When cubic PdTb16P15 (space group Im-3m) is calculated with r2SCAN, from the elastic constants, the longitudinal sound velocity v$_l$ (polycrystalline average) is 5.01 km s⁻¹, the v$_t$ (polycrystal) is 3.00 km s⁻¹ and the Θ$_D$ (elastic) is 343 K.
We ran r2SCAN on the Ba$_{17}$Cr$_{12}$GaS$_{36}$ (011) surface (space group P1) (remark: may be polar) and found that its surface formation energy is 0.64 J/m2.
When Sn2(PO4)Cl (space group Ama2) is calculated with r2SCAN, the volume is 17.9 Å^3/atom. In the lab, it shows a volume of 17.37 Å³/atom (diffraction).
When the La$_3$N$_6$Nb$_2$ (103) surface (space group I4/mmm) is calculated with RPBE, the DFT-RPBE adsorption energy E$_{ads}$ of O is -2.311 eV.
When AlGeP (space group Imm2) is calculated with HSE06, the calculated smallest valence-to-conduction band separation at the same k-point is 1.81 eV.
When the NbRb$_3$Se$_2$Te$_2$ (110) surface (space group Fmm2) is calculated with r2SCAN+rVV10, the surface formation energy is 0.26 J/m2.
We ran r2SCAN+rVV10 on F$_6$GeMg (space group R$\bar{3}$) and found that its volumetric mass density is 3.84 g cm⁻³, its formation energy ΔE$_{cp}$ relative to the most competing phases is -117 meV per atom and its atomization energy per atom is 4.58 eV per atom.
When Pd$_7$Se$_4$ (space group P2$_1$2$_1$2) is calculated with r2SCAN+rVV10, the shear modulus is 30 GPa and the elastic modulus (E) is 85 GPa.
When Mg$_5$O$_{30}$Ti$_{13}$ (space group Pm) is calculated with r2SCAN, the calculated energy band gap is 0.00 eV.
We ran r2SCAN on the half-Heusler PtSbSc (111) surface (remark: may be polar) and found that its surface formation energy is 1.54 J/m2.
We ran HSE06 on ferroelectric LiNbO3 (space group R3c) and found that its calculated smallest valence-to-conduction band separation at the same k-point is 5.10 eV and its calculated band gap in the presence of spin-orbit coupling is 4.98 eV. Experiment gives LiNbO3 (R3c) a smallest direct gap of 4.0 eV (single crystal, 298 K, direct transition) and an optical gap of 3.94 eV (ferroelectric, congruent, UV-VIS absorption).
When CuInS$_4$Si (space group I$\bar{4}$) is calculated with r2SCAN, the shear modulus is 24 GPa and the elastic modulus (E) is 61 GPa.
We ran r2SCAN on Ni6InTe2 (space group I4mm) (remark: the magnetic order is undecided) and found that its net magnetic moment μ is 0.00 μ_B/atom.
We ran r2SCAN on Sc2Co5B4 (space group Pbam) and found that its shear modulus is 132 GPa and its elastic modulus (E) is 328 GPa.
When Cu substituting for Sn ($\mathrm{Cu_{Sn}}$) in O$_4$SnZr (space group Cmmm) is calculated with the study of a defect (r2SCAN, against HSE06's band edges), the defect formation energy (DFE) with E$_F$ at the center of the band gap, under defect-favoring growth conditions is 2.20 eV.
We ran r2SCAN+rVV10 on a neutral La vacancy in La4AuTe3 (space group Cmmm) and found that its change in net spin moment caused by a single vacancy is 0.00 μB.